First-principles data

| Formula | Space group | Case | measured | Method | Remark | Result |
|---|---|---|---|---|---|---|
| Zr3NbN | Pm-3m | - | - | PET-OMat-S (machine-learned potential) | - | B$_{0}$ 153 GPa |
| hexagonal Ti$_{4}$SnSiC$_{2}$ | P-6m2, No. 187 | - | - | r2SCAN | - | E$_{form}$ -0.9 eV per atom |
| tetragonal C$_{4}$H$_{12}$Cl$_{2}$CuN$_{20}$ | P4nc, No. 104 | - | - | LDA | - | calculated band gap E$_{g}$ 0.5 eV |
| monoclinic Gd$_{6}$GeTe$_{3}$Se$_{2}$ | C2/m, No. 12 | - | - | HSE06 | not the ground state | E$_{form}$ -1.6 eV per atom |
| Cd2SnS2Te | I4/mmm | on the lattice of Pb2SnS2Te | - | r2SCAN | - | mean nearest-neighbour distance 2.782 Å; average distance from the Cd site to its 6 nearest neighbors 3.039 Å |
| tetragonal Ba$_{5}$Bi$_{2}$OS | P4/mmm, No. 123 | - | - | r2SCAN | - | harmonic average of the effective mass of holes over crystal directions 0.238 m0; Voigt–Reuss–Hill shear modulus 21.48 GPa; Hill Young's modulus E$_{H}$ 53.68 GPa; single-crystal elastic constant C11 67.83 GPa; single-crystal elastic constant C12 18.64 GPa |
| Z-phase NbCrN | - | +0.5% uniaxial strain along [110] | - | PBEsol | - | calculated band gap E$_{g}$ 0.0 eV |
| cubic LiRhNiGa | F-43m, No. 216 | - | - | PBEsol | without LO-TO splitting | highest Γ-point phonon frequency 471 cm⁻¹ |
| monoclinic MgCd$_{5}$Se$_{3}$Te$_{3}$ | Pm, No. 6 | - | - | HSE12s | - | calculated band gap E$_{g}$ 1.4 eV |
| trigonal Pb$_{5}$SnS$_{5}$Te | P3m1, No. 156 | - | - | r2SCAN+rVV10 | - | V/N 28 Å³ per atom |
| monoclinic CdHg$_{3}$Mg$_{4}$S$_{2}$Se$_{6}$ | Cm, No. 8 | +2% uniaxial strain along [010], other dimensions held | - | HSE06 | - | calculated band gap E$_{g}$ 1.1 eV |
| MnFe4Pt15 | P4/mmm | - | - | SOGGA | - | total magnetic moment per atom 1.1 μ_B/atom |
| tetragonal W$_{2}$Mo$_{5}$ | I4/mmm, No. 139 | - | - | EAM (force field) | - | minimum optical phonon frequency ω$_{min}$ at the Γ point (imaginary modes negative) 80.00 cm⁻¹ |
| SrCu3Al2 | P6/mmm | - | - | r2SCAN | - | DOS within ~0.2 eV of E$_{F}$ 0.514 states/eV per atom |
| tetragonal Ag$_{2}$Bi$_{2}$ZrO$_{4}$Se$_{2}$ | I4/mmm, No. 139 | - | - | HSE06+D3(BJ) | - | calculated lowest direct bandgap 1.984 eV |
| As2SbTe3 | P-3m1 | - | - | rev-vdW-DF2 | - | V/N 29 Å³ per atom |
| tetragonal Mn$_{4}$Co$_{3}$Ni | P4/mmm, No. 123 | - | - | PET-OMat-S (machine-learned potential) | - | Voigt–Reuss–Hill shear modulus 83.10 GPa; Hill Young's modulus E$_{H}$ 212.9 GPa; single-crystal elastic constant C11 236.1 GPa; single-crystal elastic constant C12 123.6 GPa; single-crystal elastic constant C13 124.5 GPa; single-crystal elastic constant C33 241.8 GPa |
| Ba2SrCl6 | P-62m | - | - | PBEsol | - | E$_{form}$ -2.6 eV per atom |
| cubic inverse perovskite Ca$_{3}$GeO | - | at 1 GPa | Ca3GeO (Imma): optical gap = 0.8 eV (from a Tauc plot for a direct gap, at room temperature, by diffuse reflectance, on a pressed powder) | LAK | - | calculated band gap E$_{g}$ 0.2 eV |
| trigonal Sn$_{4}$S$_{6}$SeTe | P3m1, No. 156 | on the lattice of Zr4S6SeTe | - | HSE06 | - | calculated band gap E$_{g}$ 0.0 eV |
| cubic Cs$_{2}$NaYbCl$_{6}$ | Fm-3m, No. 225 | - | - | PBEsol | - | electron band mass 1.14 m0 |
| AuAg | P21/m | - | - | optB88-vdW | - | DOS within ~0.2 eV of E$_{F}$ 0.255 states/eV per atom; average electron speed at the Fermi level 11.86 10⁵ m/s |
| tetragonal W$_{2}$IrPtNi$_{2}$ | P4mm, No. 99 | - | - | PET-OMat-S (machine-learned potential) | without LO-TO splitting | highest Γ-point phonon frequency 244 cm⁻¹ |
| orthorhombic ordered SrTe$_{0.25}$Se$_{0.75}$ | Imma, No. 74 | - | - | HSE06 | - | calculated band gap E$_{g}$ 2.8 eV |
| rhombohedral V$_{6}$AlSn | R-3, No. 148 | - | - | HSEsol | - | calculated band gap E$_{g}$ 0.0 eV |
| orthorhombic IrNO$_{2}$F$_{6}$ | Cmmm, No. 65 | - | - | rev-vdW-DF2 | - | total magnetic moment per atom 0.2 μ_B/atom |
| cubic Nb$_{4}$V$_{4}$Ru$_{4}$Al$_{3}$Ga | P-43m, No. 215 | on the lattice of Nb4Mn4Ru4Al3Ga | - | MS-PBEl | - | DOS within ~0.4 eV of E$_{F}$ 0.235 states/eV per atom; spin polarisation near the Fermi level -1.40 %; largest local spin magnetic moment μ$_{spin}$ 2.262 Bohr magnetons |
| trigonal Mn$_{2}$Fe$_{3}$Al$_{4}$ | P-3m1, No. 164 | - | - | PBEsol | - | single-crystal elastic constant C12 105.8 GPa; single-crystal elastic constant C13 58.22 GPa; single-crystal elastic constant C33 383.9 GPa; single-crystal elastic constant C44 56.48 GPa; polycrystalline Poisson's ratio ν (Hill average) 0.308; polycrystalline longitudinal sound velocity 6.522 km/s |
| orthorhombic Ag$_{2}$CuF$_{4}$ | Cmce, No. 64 | - | - | PBEsol | - | V/N 15 Å³ per atom |
| tetragonal Sr$_{2}$Zn$_{3}$Al$_{5}$ | P-4m2, No. 115 | - | - | PET-MAD-S 1.6 (machine-learned potential) | - | E$_{form}$ -0.3 eV per atom |
| hexagonal YIrAl | P-62m, No. 189 | on the lattice of UIrAl | - | HSE06 | - | calculated band gap E$_{g}$ 0.0 eV |
| CB4Cl6O | R3m | +1.5% shear strain between [0001] and [11-20] | - | PBEsol+D3(BJ) | doubtful | harmonic average of the effective mass of holes over crystal directions 4.220 m0 |